Computed values

compound & space group & case & measured & method & remark & result \\
\hline
Cu3Au-type ZrPt3 & - & (111) facet, 6.9 Å film & - & r2SCAN & - & electronic DOS in a window of about ±0.2 eV centered on the Fermi energy 0.620 states/eV per atom \\
Hf2 N4 Zr3 & P-3m1, trigonal & neutral vacancy on the Zr sublattice (6-fold site), 36-atom cell & - & PBEsol & - & electronic DOS in a window of about ±0.4 eV centered on the Fermi energy 0.389 states/eV per atom \\
Co2 Hf2 Ir1 & P4/mbm, tetragonal & (100) facet, 9.9 Å film & - & PBEsol & - & γ_surf 2.52 J/m^2 \\
Ag3 Co1 Cu2 & C2/m, monoclinic & (110) facet, 10.3 Å film & - & r²SCAN+rVV10 & doubtful: it includes the strain energy of another functional's geometry & γ_surf 1.61 J/m^2 \\
As4 La5 S1 & Fmmm, orthorhombic & Bi substituting for As (site 1 of 2), 1 in 12 & - & PET-OMat-S (machine-learned potential) & - & ΔE_sub 1.62 eV \\
Al1 Cr1 Fe1 W1 & F-43m, cubic & Ge substituting for Al, 1 in 8 & - & PET-OMat-S (machine-learned potential) & - & ΔE_sub 0.50 eV \\
Co1 Mo1 O6 Te1 & P2_12_12, orthorhombic & - & ordered moment = 3.13 μB (for Co, 10 K, powder neutron diffraction) & rVV10 & not the ground state & highest spin moment of any atom 2.557 μB \\
A15 V3Sn & - & Sb substituting for Sn, 1 in 8 & - & PBEsol+DMFT & - & long-time d-shell moment in the paramagnet (maximum over sites) 0.390 μB; max. d-shell μ_inst 1.956 μB \\
Ge2 Ni1 Sr1 Zn1 & F222, orthorhombic & - & - & PBEsol & - & incompressibility 81 GPa \\
Pb3 Se1 Te2 & Immm, orthorhombic & (001) facet, 6.7 Å film & - & PBEsol & - & γ_surf 0.50 J/m^2 \\
alpha-Sr2VO4 & I4/mmm, tetragonal & - & - & r²SCAN-L & - & electronic DOS in a window of about ±0.4 eV centered on the Fermi energy 0.284 states/eV per atom; spin polarization around the Fermi energy 86.67 %; highest spin moment of any atom 0.899 μB \\
Hf2 Pt1 Se4 Te2 & Cm, monoclinic & - & - & HSE06+D3 & - & calculated lowest direct bandgap 0.896 eV \\
FeBiO4 & I41md & (110) surface, 7.3 Å film & - & HSE06 & - & electronic DOS in a window of about ±0.2 eV centered on the Fermi energy 0.135 states/eV per atom; spin polarization around the Fermi energy 99.98 %; highest spin moment of any atom 3.174 μB \\
La4 Rh3 & I-43d, cubic & neutral native La interstitial, 28-atom cell & - & PBEsol & doubtful: the average over energy may be far from the value at the Fermi level itself, and can even change the other way & electronic DOS in a window of about ±0.4 eV centered on the Fermi energy 0.747 states/eV per atom \\
Mg2 O4 Si1 & Cmc2_1, orthorhombic & Rh substituting for Si, 1 in 6 & - & MACE-MPA-0 (machine-learned potential) & - & ΔE_sub 5.26 eV \\
Al1 Hf5 Sn2 & C2/c, monoclinic & neutral vacancy on the Hf sublattice (15-fold site), 32-atom cell, from the pure elements & - & r2SCAN & - & E_form 2.66 eV \\
Hf3ZrN2 & P-3m1 & neutral Zr interstitial, 36-atom cell & - & PBEsol & - & electronic DOS in a window of about ±0.4 eV centered on the Fermi energy 0.591 states/eV per atom \\
Ga2 Ti2 W1 & P4/mbm, tetragonal & - & - & MACE-MPA-0 (machine-learned potential) & - & cell volume per atom 15.5 Å³ per atom \\
mu-Ta6Ni7 & - & (10-11) facet, 4.1 Å film & - & PBEsol & - & electronic DOS in a window of about ±0.2 eV centered on the Fermi energy 1.234 states/eV per atom \\
Hg1 I1 Sb1 Te1 & Cm, monoclinic & (010) facet, 10.6 Å film & - & HISS & - & calculated band gap 1.58 eV \\
F2 H4 Hf1 K2 & Amm2, orthorhombic & - & - & HSE06 & - & calculated band gap 4.91 eV \\
cotunnite-type MnF2 & Pnma & (001) surface, 10.3 Å film & - & N12 & not the ground state & highest spin moment of any atom 4.550 μB \\
Cu1 Pd1 Zn2 & Fm-3m, cubic & neutral Pd on the Zn site, 32-atom cell & - & r2SCAN & - & electronic DOS in a window of about ±0.4 eV centered on the Fermi energy 0.322 states/eV per atom \\
Nb1 O5 V1 & P4/nmm, tetragonal & - & - & r2SCAN & - & E_f -2.75 eV atom⁻¹ \\
Sc3C2Sb & P63/mmc & neutral C vacancy, 36-atom cell, from the pure elements & - & MS-B86bl & doubtful: it includes the strain energy of another functional's geometry & E_form -0.29 eV \\
Ag1 In4 & I4/mmm, tetragonal & (110) facet, 4.6 Å film & - & WC & doubtful & electronic DOS in a window of about ±0.2 eV centered on the Fermi energy 0.596 states/eV per atom \\
PbCd4Te5 & Imm2 & (100) surface, 9.2 Å film & - & MS2 & - & E_vac − E_CBM 3.62 eV \\
Ge3 Si1 Sn3 & Cm, monoclinic & neutral Ge on the Si site (site 1 of 2), 42-atom cell & - & r2SCAN & - & calculated occupied-unoccupied gap 0.000 eV \\
Ag1 F4 Mg1 & P2_1/c, monoclinic & (001) facet, 13.5 Å film & - & r2SCAN & - & electronic DOS in a window of about ±0.2 eV centered on the Fermi energy 0.571 states/eV per atom \\
Au7 Ba2 Bi1 & P-4m2, tetragonal & Cd substituting for Bi, 1 in 4 & - & r2SCAN & - & electronic DOS in a window of about ±0.4 eV centered on the Fermi energy 0.319 states/eV per atom \\
Au1 Ba1 Mg2 & R3m, rhombohedral & (11-20) facet, 9.6 Å film & - & HISS & - & calculated band gap 0.00 eV \\
Al1 In2 N6 Sc3 & P2/m, monoclinic & neutral vacancy on the In sublattice, 24-atom cell, from the pure elements & - & BEEF-vdW & doubtful: it includes the strain energy of another functional's geometry & E_form 3.50 eV \\